crystal	space group	case	measured	method	result
LiBaP3O9·3H2O	P-1	-	-	r2SCAN0	formation energy -2.05 eV/atom
Ra6Ca7H26	C2/m	-	-	r2SCAN meta-GGA	volume 17.3 Å³/atom
NaCaPO4	Cmcm	-	NaCaPO4 (beta, orthorhombic low-temperature phase, Pna21): formation enthalpy -2018 kJ/mol (powder, 298.15 K, acid-solution calorimetry in 5 N HCl)	r2SCAN meta-GGA	formation energy -2.86 eV/atom
As	I213	-	As (R-3m): bulk modulus 59 GPa	r2SCAN+rVV10	bulk modulus 40 GPa
RbSrBr3	Cmcm	-	-	r2SCAN meta-GGA	bulk modulus 17 GPa
K2SnAs2S6	P-3	-	-	r2SCAN+rVV10	shear modulus 19 GPa; Young's modulus 48 GPa
La2Co2O3Se2(103) slab	I4/mmm	-	-	r2SCAN meta-GGA	surface energy 0.78 J/m2
Cu2HgSnTe3Se	Cm	-	-	HSEsol	theoretical band gap 0.35 eV
La12Ni6Te(211) slab	Im-3	no spin	-	r2SCAN meta-GGA	surface energy 0.77 J/m2
Mg2Fe3Ga	P63/mmc	-	-	r2SCAN meta-GGA	formation energy 0.02 eV/atom
As2Cl4	P-1	-	-	rev-vdW-DF2	theoretical band gap 2.25 eV
Sb	I-43m	-	Sb (amorphous): band gap 0.1 eV	r2SCAN+rVV10	theoretical band gap 1.14 eV